Calculated properties

crystal & symmetry & experiment & functional & remark & atomic volume [A^3/atom] \\
\hline
α-uranium disilicide & - & volume 18.14 Å³/atom (diffraction) & MACE-MPA-0 (machine-learned potential) & - & 17.9 \\
triclinic TaTiSe$_{4}$ & P$\bar{1}$ & - & r²SCAN+rVV10 & - & 22.2 \\
rhombohedral Pd$_{3}$CoLa$_{8}$ & R$\bar{3}$m & - & MACE-MPA-0 (machine-learned potential) & doubtful: it relaxed to a cell whose proportions differ from the given one's by over 8% & 32.7 \\
SnGe4Se3Te2 & I4mm & - & PET-MAD-S 1.6 (machine-learned potential) & - & 25.9 \\
monoclinic Ag$_{2}$MgSiTeS$_{3}$ & Cm & - & r²SCAN & - & 23.6 \\
hexagonal Ga$_{2}$Mg & P6$_{3}$/mmc & volume 19.01 Å³/atom (diffraction) & PET-OMAD-S (machine-learned potential) & - & 18.3 \\
Sb2Te3 & P-3m1 & Sb2Te3 (R-3m): volume 31.24 Å³/atom (diffraction) & rVV10 & - & 34.9 \\
monoclinic Zn$_{2}$Y$_{3}$Si$_{4}$ & C2/m & - & GGA-PBEsol & - & 18.6 \\